With HSE12s, we obtain for monoclinic Nb6Cr (C2/m, monoclinic) an electronic DOS in a window of about ±0.2 eV centered on the Fermi energy of 0.919 states/eV per atom.
With HSEsol+SOC, we obtain for InGa7Se6S2 (P3m1) (+2% uniaxial strain along [11-20], other dimensions held) a calculated electronic band gap of 1.4 eV.
Calculations on rhombohedral PbLa2TiO6 (R-3, rhombohedral) with HSE06 yield a formation energy from the elements of -2.9 eV/atom.
With HSE06, we obtain for monoclinic In4PN2Sb (Pm, monoclinic) an atomic volume of 22 A^3/atom.
Calculations on CuAl7 (P-1) (on the lattice of AgAl7) with HISS yield a calculated electronic band gap of 0.0 eV.
Calculations on orthorhombic Ag2CdGeS2Te2 (Fmm2, orthorhombic) with PET-OMat-S (machine-learned potential) yield a polycrystalline shear modulus in the Voigt-Reuss-Hill approximation of 12.95 GPa, an E_VRH of 35.34 GPa, a polycrystalline Poisson's ratio ν (Hill average) of 0.365, a longitudinal sound speed in the polycrystalline material of 3.383 km s⁻¹, a vt (polycrystal) of 1.561 km s⁻¹ and a ΘD (elastic) of 172.2 K.
Calculations on tetragonal ordered CuS0.5Te0.5 (I-42d, tetragonal) with r2SCAN yield an atomic volume of 21 A^3/atom.
With HSE06+D3, we obtain for orthorhombic Se (C2221, orthorhombic) a maximum phonon frequency at Γ (simulation cell) of 303.6 1/cm.
Calculations on tetragonal Sr3Ca2Bi2O2 (P-4m2, tetragonal) with MACE-MPA-0 (machine-learned potential) yield a polycrystalline shear modulus in the Voigt-Reuss-Hill approximation of 24.84 GPa, an E_VRH of 62.96 GPa, a maximum phonon frequency at Γ (simulation cell) of 390.8 1/cm, a polycrystalline Poisson's ratio ν (Hill average) of 0.267, a longitudinal sound speed in the polycrystalline material of 3.851 km s⁻¹ and a vt (polycrystal) of 2.170 km s⁻¹.
With rVV10, we obtain for monoclinic KSnFI2 (P21/m, monoclinic) a formation energy from the elements of -1.7 eV/atom.
Calculations on trigonal ordered HfSe1.5Te0.5 (P3m1, trigonal) with HSE06+D3(BJ) yield a second-order elastic constant C33 of 59.93 GPa, a second-order elastic constant C44 of 19.47 GPa and a polycrystalline Poisson's ratio ν (Hill average) of 0.196.
Experimentally, unstrained Cu2GeSe3 (Imm2) has a band gap of 0.78 eV (direct). Calculations on orthorhombic Cu2GeSe3 (-1% equibiaxial strain in (010)) with r2SCAN+SOC yield a calculated electronic band gap of 0.0 eV.
Calculations on tetragonal Fe2Co2PtNi (P4/mmm, tetragonal) with LDA yield a magnetization M of 1.7 Bohr magnetons per atom.
Calculations on paramontroseite VO2 (Pnma) (+2.4% biaxial strain in the (010) plane, other dimensions held) with r2SCAN yield an electronic DOS in a window of about ±0.4 eV centered on the Fermi energy of 0.429 states/eV per atom, a spin polarization ratio near the Fermi energy of 99.97 %, a maximum site-projected spin moment of 0.943 μB, an E_strained − E_unstrained of 7.176 meV/atom and a mean in-plane stress (negative in compression) of 4.580 GPa.
With LDA, we obtain for orthorhombic Nb3MoRu2 (Cmmm, orthorhombic) (remark: doubtful: it includes the strain energy of another functional's geometry) a formation energy from the elements of -0.2 eV/atom.
Measurements on unstrained In2Si2O7 (C2/m) find a volume of 11.89 Å³/atom (300 K, diffraction). With HSE06, we obtain for thortveitite-type In2Si2O7 (+1% [001] uniaxial strain) an atomic volume of 12 A^3/atom.
Calculations on tetragonal BaAgGa3 (I4mm, tetragonal) (+1.6% equibiaxial strain in (001)) with r2SCAN yield an out-of-plane strain ε⊥ for the (001) orientation of -1.454 %.
With GLLB-SC, we obtain for calcite-type CdCO3 (pressurized to 6 GPa) a calculated Eg^dir of 6.199 eV.
Experimentally, MgTe (P63mc) has a volume of 32.42 Å³/atom (diffraction). Calculations on tetragonal MgTe (P4/nmm, tetragonal) with MACE-MPA-0+D3(BJ) (machine-learned potential) (remark: doubtful: it relaxed to a cell whose proportions differ from the given one's by over 8%) yield an atomic volume of 29 A^3/atom.
With PBEsol, we obtain for Mn2Pb (P63/mmc) an electronic DOS in a window of about ±0.4 eV centered on the Fermi energy of 0.894 states/eV per atom, a spin polarization ratio near the Fermi energy of -32.27 %, a polycrystalline shear modulus in the Voigt-Reuss-Hill approximation of 30.56 GPa, an E_VRH of 82.39 GPa, a second-order elastic constant C11 of 150.6 GPa and a second-order elastic constant C12 of 118.7 GPa.
Calculations on trigonal NbTi3Sb2P2 (P3m1, trigonal) (-1.5% [0001] uniaxial strain) with PBEsol yield a frequency of the lowest Γ-point optical mode (negative values denote imaginary frequencies) of 101.9 1/cm.
Calculations on trigonal Tl2Te (P-3m1, trigonal) with r2SCAN yield a D_calc of 8.169 g/cc, a mean nearest-neighbor separation of 3.247 angstrom, a cell parameter a of 4.830 angstrom, a c of 5.395 angstrom and an average distance from the Te site to its 6 nearest neighbors of 3.247 angstrom.
With r2SCAN, we obtain for tetragonal BaCu2S2 (I41/amd, tetragonal) (-3% equibiaxial strain in (001)) an E_strained − E_unstrained of 10.54 meV/atom and a mean in-plane stress (negative in compression) of -2.410 GPa.
Calculations on cubic CsRbNaIrCl6 (F-43m, cubic) with PBEsol yield a formation energy from the elements of -1.4 eV/atom.